DFT results

We ran PET-OMAD-S (machine-learned potential) on hexagonal hafnium diboride and found that its atomic volume is 9.8 A^3/atom. Experiment gives HfB2 (P6/mmm) a volume of 9.90 Å³/atom (diffraction).

When Co (space group Fm-3m) (-2.4% biaxial strain in the (001) plane) is calculated with PBE, the atomic volume is 10.8 A^3/atom. In experiments on unstrained Co (Fm-3m), the volume is 11.17 Å³/atom (diffraction).

We ran PET-MAD-S 1.6+D3(BJ) (machine-learned potential) on In2GaN3 (space group Cm, monoclinic) (-1.2% axial strain in the [001] direction) and found that its atomic volume is 13.9 A^3/atom.

We ran r2SCAN+rVV10 on α-molybdenum ditelluride (+1.2% axial strain in the [1-100] direction) and found that its atomic volume is 25.9 A^3/atom. When unstrained MoTe2 (P63/mmc) is measured, the volume is 24.96 Å³/atom (diffraction).

We ran PET-OMAD-S (machine-learned potential) on Si2N2O (space group Cmc21) and found that its atomic volume is 12.0 A^3/atom. When it is measured, the volume is 11.81 Å³/atom (diffraction).

When Li6CSe (space group P-6m2, hexagonal) is calculated with r2SCAN, the atomic volume is 13.1 A^3/atom.

We ran PBE on CSi5 (space group P3m1, trigonal) and found that its atomic volume is 17.1 A^3/atom.

We ran r2SCAN+rVV10 on ordered W0.75Mo0.25S2 (space group P-6m2, hexagonal) and found that its atomic volume is 18.1 A^3/atom.

When AlB2As3 (space group P-6m2, hexagonal) is calculated with PBE+D3(BJ), the atomic volume is 17.6 A^3/atom.

When NbTaV2Si4 (space group Pmmm, orthorhombic) is calculated with PET-OMAD-S (machine-learned potential), the atomic volume is 14.1 A^3/atom.

When ZrMoN2 (space group P-3m1, trigonal) is calculated with PBE, the atomic volume is 11.3 A^3/atom.

We ran SevenNet-l3i5 (machine-learned potential) on Ta2NbCN2 (space group P3m1, trigonal) and found that its atomic volume is 11.2 A^3/atom.

When Ti3Nb2N5 (space group R-3m, rhombohedral) (-3.6% biaxial strain parallel to (10-10)) is calculated with PET-MAD-S 1.6 (machine-learned potential), the atomic volume is 9.7 A^3/atom.

When LiMnAs (space group P4/nmm, tetragonal) is calculated with SevenNet-l3i5 (machine-learned potential), the atomic volume is 14.7 A^3/atom.

We ran rigid-ion Morse (force field) on tetragonal zirconium dioxide (-1% axial strain in the [110] direction) (remark: doubtful) and found that its atomic volume is 10.9 A^3/atom. When unstrained ZrO2 (P42/nmc) is measured, the volume is 11.16 Å³/atom (diffraction).

When Hf2ZrNbO8 (space group Pmm2, orthorhombic) is calculated with MACE-MPA-0 (machine-learned potential), the atomic volume is 11.3 A^3/atom.

We ran LDA on Cs2S3 (dicesium trisulfide) (space group Cmc2_1, orthorhombic) (+2% biaxial strain parallel to (010)) and found that its atomic volume is 31.1 A^3/atom. Experiment gives unstrained Cs2S3 (Cmc21) a volume of 34.21 Å³/atom (diffraction).

We ran LDA on GeSi2 (space group P-3m1) and found that its atomic volume is 20.5 A^3/atom.

When Co2Ni3Si10 (space group R-3m, rhombohedral) (+1.5% axial strain in the [0001] direction) is calculated with PBEsol, the atomic volume is 12.8 A^3/atom.

We ran EAM (force field) on Co3Fe (space group C2/m, monoclinic) and found that its atomic volume is 11.2 A^3/atom.

When Zn3S2Se (space group P3m1, trigonal) (at 3 GPa) is calculated with Stillinger-Weber (force field), the atomic volume is 20.2 A^3/atom.

We ran RPBE on YPb3 (space group Pm-3m, cubic) and found that its atomic volume is 30.4 A^3/atom. In the lab, it shows a volume of 28.05 Å³/atom (diffraction).

When WReS4 (space group P2_1/m, monoclinic) is calculated with r2SCAN+D3(BJ), the atomic volume is 18.3 A^3/atom.

When wurtzite boron arsenide (space group P6_3mc, hexagonal) (-2.4% biaxial strain parallel to (0001)) is calculated with GFN1-xTB (tight binding), the atomic volume is 12.5 A^3/atom. When unstrained BAs (F-43m) is measured, the volume is 13.63 Å³/atom (diffraction).

We ran PBE on Ru6MoSi6 (space group P6/mmm, hexagonal) and found that its atomic volume is 14.3 A^3/atom.

When Y3GaN4 (space group R-3m, rhombohedral) is calculated with MACE-MPA-0 (machine-learned potential), the atomic volume is 13.5 A^3/atom.

We ran PBE on YTaCu2Si4 (space group P4mm, tetragonal) and found that its atomic volume is 16.0 A^3/atom.

When ordered W0.5Mo0.5N (space group Pmma, orthorhombic) is calculated with PBE, the atomic volume is 10.1 A^3/atom.

We ran PBEsol on Sr2H2ClBr (space group P4mm, tetragonal) (-1.6% axial strain in the [100] direction) and found that its atomic volume is 19.8 A^3/atom.

We ran PBEsol on zincblende gallium antimonide (space group F-43m, cubic) and found that its atomic volume is 28.5 A^3/atom.

When BaFe8Cd3 (space group I4_1/amd, tetragonal) is calculated with PBE, the atomic volume is 17.3 A^3/atom.

We ran PBEsol on PbRuO3 (space group Pm-3m, cubic) (at 5 GPa) and found that its atomic volume is 11.8 A^3/atom.